Simulation summary

[DD-PBE0] SrCaO2 [No. 141]: calculated bandgap energy = 6.04 eV
[PBEsol+DMFT] K2TlVSe4 [No. 121], -1% [001] uniaxial strain: calculated bandgap energy = 1.20 eV
[HSE06 hybrid DFT] B4N2PAs [R3m], +2.4% uniaxial strain along [11-20], other dimensions held: calculated bandgap energy = 0.67 eV
[optB88-vdW] V9TiRe2 [No. 65]: calculated bandgap energy = 0.00 eV
[DFT-LDA] SnSi5C6 [No. 156], (0001) plane strained biaxially by -0.8%: calculated bandgap energy = 0.68 eV
[DD-RSH-CAM] wurtzite aluminum phosphide: calculated bandgap energy = 2.75 eV; vs measured: AlP (F-43m): band gap = 2.45 eV (300 K)
[r2SCAN+D4] CsAsH [P-1]: calculated bandgap energy = 0.94 eV
[WC] Ta2MoAlN2 [No. 129]: calculated bandgap energy = 0.00 eV
[HSE06 hybrid DFT] InAl2As3 [No. 44]: calculated bandgap energy = 1.91 eV
[HSE06 hybrid DFT] Cs2KAl3Bi3H3 [No. 146]: calculated bandgap energy = 1.15 eV
[r2SCAN meta-GGA] Rb2K2BeP2 [No. 160]: calculated bandgap energy = 1.41 eV
[HISS+SOC] WRu3 [No. 194]: calculated bandgap energy = 0.00 eV
[DD-r2SCANH] Cd2HgZnSe4 [P-4m2]: calculated bandgap energy = 1.33 eV
[r2SCAN meta-GGA] FrLi3S2 [P-3m1], +2% biaxial strain in the (10-10) plane: calculated bandgap energy = 2.94 eV
[DFT (PBEsol)] HfNb2Mo3 [P4/mmm]: calculated bandgap energy = 0.00 eV
[optB88-vdW] YZr3Al8 [No. 160]: calculated bandgap energy = 0.00 eV
[HSE06 hybrid DFT] Ba3Bi2O5Se [P4/mmm]: calculated bandgap energy = 0.70 eV
[DFT (PBEsol)] Ga4Al2P3As3 [No. 115], +1.5% [100] uniaxial strain: calculated bandgap energy = 1.14 eV
[HLE16] Rb2Li2ThO4 [C2/m]: calculated bandgap energy = 3.86 eV
[HSE06 hybrid DFT] Si6GeC5 [No. 157], under +1.5% shear between [1-100] and [0001]: calculated bandgap energy = 2.24 eV
[HSE06 hybrid DFT] AgHg2GaSe4 [No. 121], in the AgCd2GaSe4 lattice: calculated bandgap energy = 0.61 eV
[r2SCAN+SOC] NbRuAl [Cmcm], on the lattice of ZrRuAl: calculated bandgap energy = 0.00 eV
[r2SCAN meta-GGA] CdZn3S4 [No. 38], (001) plane strained biaxially by +1.6%: calculated bandgap energy = 2.16 eV; vs measured: Cd0.25Zn0.75S (alloy, P63mc): band gap = 3.2 eV (film, optical absorption)
[HISS] TiRhAl6 [No. 123]: calculated bandgap energy = 0.00 eV